Computed values

GGA-PBEsol predicts that Rh4AuPb3 (P4/mmm) has a calculated electronic band gap of 0.00 eV.

HSE predicts that InSbTe2 (C2/m) (at 2 GPa) has a calculated electronic band gap of 0.61 eV.

HSE gives CsMnBr3 (P63/mmc) (remark: not the ground state) a calculated electronic band gap of 3.53 eV.

HSE gives GaB2As3 (Imm2) a calculated electronic band gap of 1.14 eV.

evGW0@r2SCAN predicts that C5H5BO4 (P21/c) has a calculated electronic band gap of 5.65 eV.

r²SCAN gives Zn4SeSTe2 (I-4) a calculated electronic band gap of 1.86 eV.

DD-RSH-CAM predicts that C6H8N2O2 (P21/c) (under 4 GPa) has a calculated electronic band gap of 4.24 eV.

HSE06+D3(BJ) predicts that AmNTe (P4/nmm) has a calculated electronic band gap of 0.00 eV.

HSE gives Ge4SiC (P3m1) (under 15 GPa) a calculated electronic band gap of 0.00 eV.

PBEsol+SOC predicts that L10 CoPt (ε_biax = +1.5% in the (001) plane) has a calculated electronic band gap of 0.00 eV. In the lab, unstrained CoPt (phase not stated) shows a band gap of 0 eV (metallic, no gap).

HSE predicts that SiC (P3m1) (-1% biaxial strain in the (11-20) plane) has a calculated electronic band gap of 2.52 eV. Experimentally, unstrained SiC (4H, P63mc) has a band gap of 3.29 eV.

SOGGA gives Al7N3P3As (Imm2) (remark: doubtful: the gap is so narrow that the bands may be crossed or inverted) a calculated electronic band gap of 0.07 eV.

r²SCAN gives ZrNiRh2 (Pmmm) a calculated electronic band gap of 0.00 eV.

HSE gives Bi2Se3 (R-3m) (at 2 GPa) a calculated electronic band gap of 0.00 eV. Measurements on Bi2Se3 (tetradymite, R-3m) at ambient pressure find a band gap of 0.27 eV (298 K).

r²SCAN predicts that ScBiGa2O6 (P-3) (constrained to the YScGa2O6 lattice) has a calculated electronic band gap of 2.93 eV.

GGA-PBEsol predicts that Ag2ZnSiO4 (Pc) (+1.6% biaxial strain in the (001) plane, other dimensions held) has a calculated electronic band gap of 0.53 eV.

DFT-LDA predicts that wurtzite ZnSe (starting from the wurtzite structure) has a calculated electronic band gap of 1.07 eV. As measured, ZnSe (P63mc) has a band gap of 2.79 eV (wurtzite, 300 K, direct, light polarized normal to c, photoconductivity).

DFT-LDA gives Al2Ga2S5Se (C2) a calculated electronic band gap of 1.04 eV.

HSE gives IrPd8 (I4/mmm) a calculated electronic band gap of 0.00 eV.

HSE06+D3(BJ) gives C6H4S4 (P21/c) (at 6 GPa) a calculated electronic band gap of 1.56 eV.

GGA-PBEsol predicts that Ti3Ru4Pt2Al3 (P-3m1) has a calculated electronic band gap of 0.00 eV.

BLYP predicts that Cs2ScBr5 (P4/mmm) (on the lattice of Cs2ScCl5) has a calculated electronic band gap of 2.65 eV.

GGA-PBEsol predicts that Ag5Si (Amm2) (+2% uniaxial strain along [100]) has a calculated electronic band gap of 0.00 eV.

HSE gives VTaSiC3 (P3m1) (under uniaxial strain of +1% in the [1-100] direction, other dimensions fixed) a calculated electronic band gap of 0.00 eV.

DFT-LDA predicts that C12H36Cl12O6S6Tc3 (P-1) has a calculated electronic band gap of 0.75 eV.

DFT-LDA gives C10H14MgN4O8 (P-1) (under 3 GPa) a calculated electronic band gap of 2.85 eV.

WC predicts that SnGePb4 (Cm) has a calculated electronic band gap of 0.00 eV.

HSE gives Ca2MnSe3 (Cmcm) (FM spin arrangement) a calculated electronic band gap of 2.15 eV.

HSE06+D3 gives Mo2W2S7Te (P3m1) (-0.8% uniaxial strain along [11-20]) a calculated electronic band gap of 1.04 eV.

rSCAN predicts that VZnBi (I4/mmm) has a calculated electronic band gap of 0.00 eV.

EV93 gives AsH4Br (P4/nmm) (constrained to the PH4Br lattice) a calculated electronic band gap of 4.42 eV.

HSE06+D3(BJ) predicts that HgTeSe2 (C2/m) has a calculated electronic band gap of 0.79 eV.